With DFT-LDA, we obtain for Ge2Ga2Te5 (P-3m1) a mean atomic volume of 25 Å³ per atom.
Calculations on cubic BaSnO3 (Pm-3m) with DFT (PBE) yield a Poisson's ratio (Hill) of 0.226, a longitudinal sound velocity vl (polycrystalline) of 6.041 km/s, a polycrystalline transverse sound velocity of 3.595 km/s and an elastic Debye temperature θD of 483.8 K. As measured, it has a Poisson's ratio of 0.221 (polycrystal, 95% dense, ultrasonic pulse-echo), a longitudinal speed of sound of 6373 m/s, or 6.373 km/s (ceramic, 95% dense, ultrasonic pulse-echo), a transverse speed of sound of 3.81 km/s (at 95% of the theoretical density, at room temperature, by ultrasonic pulse-echo, on a sintered polycrystal) and a Debye temperature of 497 K (single crystal, calorimetric, flux-grown, undoped).
Calculations on Na2Mn2B2O7 (Cc) with PBE+U yield an a-axis lattice constant of 5.262 Å, a b lattice parameter of 8.209 Å, a cell length c of 15.07 Å and a β angle of the conventional unit cell of 91.20 degrees.
Calculations on TaNbSe5 (Cm) (under uniaxial strain of +1.5% in the [001] direction) with DFT (PBE) yield an a-axis lattice constant of 10.19 Å, a b lattice parameter of 8.597 Å, a cell length c of 6.791 Å, a ρ of 4.911 g/cm3, a mean nearest-neighbor separation of 2.402 Å and a minimum distance from Ta to its nearest neighbors of 2.358 Å.
Calculations on ZrCr3N4 (R-3m) with SevenNet-l3i5 (machine-learned potential) yield an elastic stiffness c44 of 96.42 GPa, a Poisson's ratio (Hill) of 0.372, a longitudinal sound velocity vl (polycrystalline) of 7.452 km/s, a polycrystalline transverse sound velocity of 3.359 km/s and an elastic Debye temperature θD of 529.6 K.
Calculations on Ge5C3 (P-43m) with DFT (r2SCAN) yield a Voigt–Reuss–Hill shear modulus of 107.5 GPa, a polycrystalline Young's modulus (Hill) of 255.6 GPa, an elastic stiffness c11 of 246.7 GPa, an elastic stiffness c12 of 81.93 GPa, an elastic stiffness c44 of 128.4 GPa and a Poisson's ratio (Hill) of 0.189.
With DFT (r2SCAN), we obtain for defect pyrochlore silver tantalate a bulk elastic modulus of 143 GPa.
With DFT (PBE), we obtain for Zr2OsCu (P4/mmm) an a-axis lattice constant of 3.261 Å, a cell length c of 6.639 Å, a ρ of 10.26 g/cm3, a mean nearest-neighbor separation of 2.838 Å, a minimum distance from Cu to its nearest neighbors of 2.846 Å and a maximum first-shell bond length around copper of 2.846 Å.
With DFT (PBEsol), we obtain for YAlN2 (P3m1) a ρ of 4.258 g/cm3, a mean nearest-neighbor separation of 1.991 Å, an a-axis lattice constant of 3.448 Å, a cell length c of 16.35 Å and a mean distance between the yttrium site and the 4 closest atoms of 2.190 Å.
With DFT (r2SCAN), we obtain for ordered CuAl0.5Ga0.5O2 (P-3m1) an elastic stiffness c33 of 557.0 GPa, an elastic stiffness c44 of 36.85 GPa, a Poisson's ratio (Hill) of 0.316, a longitudinal sound velocity vl (polycrystalline) of 7.019 km/s, a polycrystalline transverse sound velocity of 3.643 km/s and an elastic Debye temperature θD of 556.2 K.
With DFT (PBEsol), we obtain for NbNiAl2 (I-4m2) a mean atomic volume of 14 Å³ per atom.
Calculations on Mg3CdZn2Te6 (P3m1) with MS2 yield a mh* (harmonic average over directions) of 0.382 m_0.
With DFT (r2SCAN), we obtain for Au2CuSn3 (R-3c) (at 1.5 GPa) (remark: doubtful: the average over energy may be far from the value at the Fermi level itself, and can even change the other way) a D(E) averaged from about 0.4 eV below to about 0.4 eV above EF of 0.328 states/eV per atom.
Calculations on ordered GaP0.6As0.4 (R3m) with DFT (r2SCAN) yield a mh* (harmonic average over directions) of 0.187 m_0.
Calculations on YTlO3 (R32) with r²SCAN+D3(BJ) yield an elastic stiffness c13 of 104.3 GPa, an elastic stiffness c33 of 165.6 GPa and an elastic stiffness c44 of 40.70 GPa.
Calculations on Fe2Co3Au3 (P-4m2) (keeping the Fe2Co3Cu3 lattice) with RPBE yield a maximum local spin moment of 2.688 μ_B.
With MACE-MPA-0 (machine-learned potential), we obtain for Sn2BiTaO6 (Amm2) a mean atomic volume of 18 Å³ per atom.
With rev-vdW-DF2, we obtain for CuSn3O4 (P4mm) a D(E) averaged from about 0.2 eV below to about 0.2 eV above EF of 0.216 states/eV per atom.
With GFN1-xTB (tight binding), we obtain for niobium a mean atomic volume of 19 Å³ per atom. Experimentally, it has a volume of 18.56 Å³/atom (diffraction).
With PBEsol+U, we obtain for ordered Mg2Sn0.5Si0.5O4 (F-43m) a CBM effective mass of 0.33 m_0.
Calculations on Sr2TiSnO6 (P4/mmm) (+4.5% shear strain between [110] and [001]) with DFT (PBE) yield a CBM effective mass of 0.41 m_0.
With DFT (PBEsol), we obtain for Cr3MnSi4 (R3) (remark: doubtful) a net spin moment of 0.2 Bohr magnetons per atom.
With DFT (PBEsol), we obtain for Ta3Si5C8 (P-4) a D(E) averaged from about 0.4 eV below to about 0.4 eV above EF of 0.368 states/eV per atom.
Calculations on hafnium diselenide (Pa-3) with LDA+SOC (remark: doubtful: it includes the strain energy of another functional's geometry) yield a total energy relative to the octahedrally coordinated 1T polytype of 291.1 meV/atom.